First-principles data

- Ba₂Ge [#62]: DFT-PBE cell volume per atom 39 Å^3/atom; vs measured: volume = 38.42 Å³/atom (diffraction)
- PbHgF₄ [#140]: DFT-r2SCAN cell volume per atom 16 Å^3/atom
- LaGa₂ [#191]: DFT-r2SCAN cell volume per atom 24 Å^3/atom; vs measured: volume = 23.79 Å³/atom (diffraction)
- HfZrS6 [Pm]: r²SCAN+D3 cell volume per atom 21 Å^3/atom
- CsBi₂CuS₄ [#36]: r²SCAN+rVV10 cell volume per atom 26 Å^3/atom; vs measured: volume = 26.35 Å³/atom (diffraction)
- TiNb2Zn [P42/mmc]: DFT-r2SCAN cell volume per atom 17 Å^3/atom
- BaLu₂S₄ [#63]: r²SCAN+rVV10 cell volume per atom 24 Å^3/atom; vs measured: BaLu2S4 (Pnma): volume = 24.44 Å³/atom (293 K, diffraction)
- LaCoO₃ [#15]: r²SCAN+U cell volume per atom 11 Å^3/atom; vs measured: volume = 11.11 Å³/atom (diffraction)